DFT results

formula	symmetry	system	functional	remark	volume per atom [Å³ per atom]	measured
LaPd2	P6/mmm	-	PW91	-	23	-
rutile magnesium fluoride	-	at p = 3 GPa	PET-OMAD-S (machine-learned potential)	-	11	MgF2 (P42/mnm) at ambient pressure: volume = 10.88 Å³/atom (diffraction)
HgZnTe2	P3m1	-	PET-OMAD-S (machine-learned potential)	-	31	-
3C-silicon carbide	F-43m	-	PET-OMat-S (machine-learned potential)	-	10	volume = 10.35 Å³/atom (diffraction)
tetragonal Al2SbAs	P-4m2	-	PBEsol	-	26	-
cubic Sc2NiPd	Fm-3m	-	PET-OMAD-S (machine-learned potential)	-	16	-
hexagonal NbVC2	P-6m2	-	PBEsol	-	12	-
antifluorite sodium selenide	-	-	AM05	-	26	volume = 26.31 Å³/atom (diffraction)
cubic sodium hexafluorophosphate	Fm-3m	(001) plane strained biaxially by +4.5%	r²SCAN	doubtful	16	unstrained NaPF6 (Fm-3m): volume = 13.79 Å³/atom (diffraction)
Mg3ZnO4	Pm-3m	-2% biaxial strain in the (001) plane	PBE	-	10	-
fcc potassium	-	-	PBE	-	63	K (Im-3m): volume = 72.23 Å³/atom (78 K, diffraction)
tetragonal Al2AsP	P-4m2	m/n superlattice, m = 3, n = 3	PET-OMAD-S (machine-learned potential)	-	22	-
zinc-blende ZnSe	F-43m	-2% biaxial strain in the (001) plane	MACE-MPA-0 (machine-learned potential)	-	23	unstrained ZnSe (F-43m): volume = 22.55 Å³/atom (diffraction)
AuAg2Sb	P3m1	-	RPBE	-	21	-
cubic TaPt2Ga	Fm-3m	-	LDA	-	15	-
beta-beryllium oxide	-	-	r²SCAN	-	7	volume = 6.97 Å³/atom (diffraction)
zinc-blende BP	F-43m	-	PET-MAD-S 1.6 (machine-learned potential)	-	12	volume = 11.77 Å³/atom (diffraction)
ZrO2	P42/nmc	+2% biaxial strain in the (001) plane	rVV10	-	12	unstrained ZrO2 (P42/nmc): volume = 11.13 Å³/atom (diffraction)
antiperovskite Sr3NSb	-	at p = 3 GPa	PET-OMat-S (machine-learned potential)	-	27	-
perovskite MgCNi3	-	-	revPBE	-	11	-
magnesium aluminate spinel	-	(001) plane strained biaxially by -4.5%	TPSS	-	9	unstrained MgAl2O4 (Fd-3m): volume = 9.87 Å³/atom (diffraction)
HfTi3N4	Cmmm	-	GFN1-xTB (tight binding)	-	9	-
rhombohedral W5Nb3	R32	-	PET-OMat-S (machine-learned potential)	-	17	-
rock-salt tantalum carbide	-	at p = 2.5 GPa	PET-OMAD-S (machine-learned potential)	-	11	TaC (Fm-3m) at ambient pressure: volume = 11.04 Å³/atom (diffraction)